Simulation summary

DFT-HSE06 predicts that CuMn₃Cl₈ [#12] has a theoretical band gap of 1.70 eV.
DFT-HSE06 gives Zn₂NiIrO₆ [#14] a theoretical band gap of 1.39 eV.
DFT-HSE06 predicts that NbV2Te6 [C2/m] has a theoretical band gap of 0.00 eV.
DFT-r2SCAN predicts that Ta2Pd9Sn [P4/mmm] has a theoretical band gap of 0.00 eV.
DFT-r2SCAN gives RaCdAs₂O₇ [#2] a theoretical band gap of 3.38 eV.
DFT-HSE06 gives FrMg₄P₃ [#123] a theoretical band gap of 2.00 eV.
r2SCAN+rVV10 predicts that RbKAsCl₆ [#149] has a theoretical band gap of 0.46 eV.
GW (G0W0@r2SCAN) predicts that Ca₂ZrO₄ [#55] has a theoretical band gap of 6.24 eV.
DFT-HSE06 gives BaIrO₅ [#2] a theoretical band gap of 1.45 eV.
DFT-HSE06 predicts that Y₂NiMnO₆ (yttrium nickel manganite) [#14] has a theoretical band gap of 3.06 eV. Measurements on Y2NiMnO6 (P21/c) find an optical gap of 1.68 eV (assuming direct allowed transitions, at an unstated temperature, from a Tauc plot of absorption, on a polycrystal with some impurity phases).
DFT-HSE06 gives SbSe₂ [#12] a theoretical band gap of 1.19 eV.
DFT-HSE06 gives Fe₂As₂O₇·2H₂O [#14] a theoretical band gap of 2.50 eV.
DFT-HSE06 predicts that Pb₂TiO₄ [#62] has a theoretical band gap of 3.50 eV.
DFT-HSE06 gives BaAg2TiSe3S [P1] a theoretical band gap of 1.34 eV.
DFT-r2SCAN gives BaAuO2 [C2/m] a theoretical band gap of 1.58 eV.
DFT-HSE06 gives Sc₂AlF₉ [#164] a theoretical band gap of 8.98 eV.
DFT-HSE06 predicts that CeYO₂Se [#8] has a theoretical band gap of 3.03 eV.
r2SCAN+U predicts that Sr₂Mn(PO₄)(P₂O₇) [#14] has a theoretical band gap of 1.46 eV.
r2SCAN+rVV10 predicts that C₁₀H₁₄FN₅O₅ [#4] has a theoretical band gap of 4.04 eV.
DFT-HSE06 predicts that Cs₃Gd₂Cl₉ [#164] has a theoretical band gap of 5.85 eV.
DFT-HSE06 gives Ba₂MnSi₂O₇ [#136] a theoretical band gap of 4.55 eV.
r2SCAN+rVV10 predicts that HgAsS₂Br [#11] has a theoretical band gap of 1.21 eV.
DFT-HSE06 gives SrCrVO₅ [#15] a theoretical band gap of 2.18 eV.
DFT-r2SCAN predicts that Cs₂CaV₂O₇ [#14] has a theoretical band gap of 3.86 eV.